Calculated properties

Task: estimate the r²SCAN result for MgAlV3N5 in P3m1, trigonal.
Answer: shear modulus μ 221 GPa and modulus of elasticity 528 GPa

Q: What does r²SCAN give for Li2MgH4 in Imma, orthorhombic?
A: The volume per atom is 10 Å³ per atom.

Q: What does r²SCAN give for InAlTe3 in Cm?
A: The ΔEf is -0.5 eV/atom.

Task: estimate the r²SCAN result for BaMgZnSb2 in I-4m2, tetragonal.
Answer: volume per atom 29 Å³ per atom

Q: What does HSE give for Na2ZrSi2O7 in P-1, triclinic?
A: The ΔEf is -2.9 eV/atom.

Task: estimate the r²SCAN result for TlTaS3 in P63mc, hexagonal.
Answer: density ρ 6.31 g/cc, decomposition energy (negative if stable) 64 meV atom⁻¹ and atomization energy per atom 4.68 eV/atom

Task: estimate the r²SCAN result for U2BC in P21/m, monoclinic.
Answer: density ρ 14.47 g/cc, decomposition energy (negative if stable) 205 meV atom⁻¹, atomization energy per atom 6.38 eV/atom and DOS(EF) 0.96 per eV per atom

Q: What does the learned potential PET-MAD, at its own relaxed structure and not DFT's give for Cs2Cu3Se4 in C2/m, monoclinic?
A: The volume V from ML-potential-only geometry optimization is 26.69 Å³ per atom, the ML-potential formation energy at its own relaxed geometry is -0.634 eV/atom and the energy relative to competing phases after MLIP-only relaxation is 57 meV atom⁻¹.

Task: estimate the r2SCAN+rVV10 result for Cs3MnS4 in P-6, hexagonal.
Answer: ΔEf -1.1 eV/atom

Task: estimate the r²SCAN result for Ag5Ge2Cl9 in P-1, triclinic.
Answer: volume per atom 24 Å³ per atom

Task: estimate the r2SCAN+rVV10 result for MnBr2 in P-31m.
Answer: theoretical Eg 2.4 eV
Measurements on MnBr2 (P-3m1) find a band gap of 5.1 eV (film, 2 layers, 1.7 K, scanning tunnelling spectroscopy).

Task: estimate the r2SCAN+U result for SrMn(PO4)2 in C2/c, monoclinic.
Answer: density ρ 3.75 g/cc and decomposition energy (negative if stable) -15 meV atom⁻¹

Task: estimate the a Pourbaix diagram (r2SCAN+rVV10, with tabulated energies of ions and oxides) result for Hg7O6Cl2 in P-1, triclinic (pH: 7).
Answer: Gibbs free energy relative to the stable Pourbaix phases at 1.23 V and pH 7 0.12 eV/atom, atomic fraction lost to dissolution or gas evolution at pH 7 and 1.23 V (excluding O and H) 100 % and V(O-containing solid products)/V(parent) at pH 7, E = 1.23 V 0.0

Task: estimate the GGA-PBE result for BeB2O4 in Pc, monoclinic.
Answer: ΔEf -2.5 eV/atom

Q: What does GGA-PBE give for KBaBi2O6 in Fm-3m, cubic?
A: The ΔEf is -1.5 eV/atom.

Task: estimate the r²SCAN result for Sr4CoO5 in P21/m, monoclinic.
Answer: magnetization M 0.0 μB/atom

Task: estimate the HSE result for CsCuCd2Se3 in P42/mmc, tetragonal.
Answer: ΔEf -0.8 eV/atom

Task: estimate the G0W0@r2SCAN result for Rb2O (rubidium(I) oxide) in P42/mnm, tetragonal.
Answer: smallest direct energy gap from single-shot GW with r²SCAN orbitals and eigenvalues 1.71 eV and offset of the smallest direct gap above the band gap in G0W0 starting from r2SCAN 0.11 eV

Q: What does r2SCAN+U give for He2FeZrF6 in I4/mmm?
A: The density ρ is 3.28 g/cc and the decomposition energy (negative if stable) is 19 meV atom⁻¹.

Task: estimate the GGA-PBE result for CsTl in I4/mmm, tetragonal.
Answer: volume per atom 61 Å³ per atom

Q: What does r2SCAN+U give for Ni2Fe3F10 in C2/m, monoclinic?
A: The ΔEf is -2.4 eV/atom.

Task: estimate the r²SCAN result for MgZr3H8 in Pm-3m.
Answer: H s partial density of states at the Fermi level 0.002 per eV per atom of any kind

Q: What does GGA-PBE give for LiLa2FeO6 in P21/c?
A: The highest magnetic moment on any atom is 2.18 Bohr magnetons, the magnetic polarization J is 0.00 T and the ferromagnetic stabilization energy relative to the lowest competing magnetic order is -13 meV per magnetic atom.

Q: What does GGA-PBE give for theta-tantalum(III) nitride in P-6m2, hexagonal?
A: The shear modulus μ is 240 GPa and the modulus of elasticity is 582 GPa.
In experiments on TaN (hcp), the Young's modulus is 575.6 GPa.